Simulation summary

CuGaO2 in R3m, at 3 GPa; SevenNet-l3i5 (machine-learned potential); volume 12.1 Å³/atom [lab value: CuGaO2 (R-3m) at ambient pressure: volume = 11.32 Å³/atom (diffraction)]